Calculated properties

* monoclinic Hf3SSe3Te4Zr (Cm, #8): PBE+D3(BJ) volume 26.4 Å³/atom
* cubic Li-Ni-Al compound LiNiAl2 (Fm-3m, #225), keeping the LiIrAl2 lattice: SCAN density of states within about 0.2 eV of the Fermi level 0.248 states/eV per atom, mean Fermi velocity 9.633 10⁵ m/s, largest spin moment on one atom 0.000 μB
* orthorhombic Pt-Sn compound PtSn4 (Ccce, #68), +2% biaxial strain parallel to (001): revPBE volume 26.2 Å³/atom; vs measured: unstrained PtSn4 (Ccce): volume = 23.39 Å³/atom (diffraction)
* hexagonal lithium strontium hafnium germanide (Li2SrHfGe2) (P-62m, #189), -1.2% uniaxial strain parallel to [11-20]: optB88-vdW computed band gap 0.00 eV
* hexagonal B3N2Sb (P63/mmc, #194): r2SCAN (remark: doubtful: it includes the strain energy of another functional's geometry) formation energy 1.48 eV/atom
* hexagonal molybdenum rhenium sulfide (MoReS4) (P-6m2, #187): PBE+D3(BJ) volume 17.0 Å³/atom
* tetragonal sodium manganese antimonide (NaMnSb) (P4/nmm, #129), -1% uniaxial strain parallel to [110]: PBEsol mean transverse strain 0.262 %
* Si2CGe (P3m1), -2% biaxial strain in the (10-10) plane: LDA volume 14.3 Å³/atom
* trigonal Ga4Se3Te (P3m1, #156), +0.8% biaxial strain parallel to (0001): PBE+D3(BJ) energy relative to the unstrained cell 1.047 meV/atom, mean in-plane stress, positive in tension 0.795 GPa
* tetragonal lead hafnium tin oxide (Pb2HfSnO6) (I4mm, #107): HSE06@PBE computed band gap 3.49 eV
* tetragonal GeLi2S4Sr (I-42m, #121): GLLB-SC hole mass (harmonic mean over directions) 0.829 m_e
* rhombohedral HgSeTeZn (R3m, #160): MACE-MPA-0+D3(BJ) (machine-learned potential) elastic constant C44 11.94 GPa, Poisson's ratio (Hill average) 0.361, longitudinal speed of sound in a polycrystal 3.082 km/s, transverse speed of sound in a polycrystal 1.435 km/s, elastic Debye temperature 156.9 K
* BaAl2ZrO6 (R32): PBEsol hole mass (harmonic mean over directions) 1.028 m_e
* trigonal CdSSe2Sn2 (P3m1, #156): vdW-DF-cx formation energy -0.59 eV/atom
* Sn3Ge5Se7Te (Pm): LDA mean electron effective mass 0.19 m_e
* AlN (Fm-3m): LDA (remark: doubtful: it includes the strain energy of another functional's geometry) energy relative to the wurtzite structure 97.48 meV/atom
* orthorhombic La-Ni-Cu compound La2Ni5Cu5 (Amm2, #38): PET-OMat-S (machine-learned potential) bulk modulus 116 GPa
* monoclinic GeO12Si4Sn (C2, #5): PBEsol volume 13.6 Å³/atom
* orthorhombic Ge3Si (Cmcm, #63): PET-OMat-S (machine-learned potential) formation energy 0.01 eV/atom
* Co3Ni2Si10 (Immm): revPBE (remark: doubtful: it includes the strain energy of another functional's geometry) formation energy -0.41 eV/atom
* 24R-zinc sulfide (R3m, #160), +1% uniaxial strain parallel to [0001]: PBEsol lattice constant a 3.779 Å, lattice constant c 75.06 Å, density 4.184 g/cm³, mean distance to the nearest neighbour 2.323 Å, shortest distance from S to its first shell of neighbours 2.322 Å, longest distance from S to its first shell of neighbours 2.334 Å; vs measured: unstrained ZnS (21R, R3m): a = 3.82, c = 65.52 Å (hexagonal axes); unstrained ZnS (hexagonal, P63mc): density = 3980 kg/m³ (298 K)
* rhombohedral potassium tantalum sulfide (KTaS3) (R3m, #160), 2 GPa: PBEsol volume 21.9 Å³/atom
* natrite (sodium carbonate): PBE mean electron effective mass 0.61 m_e
* hexagonal tantalum ditelluride (TaTe2) (P63/mmc, #194): optB88-vdW density of states within about 0.2 eV of the Fermi level 0.940 states/eV per atom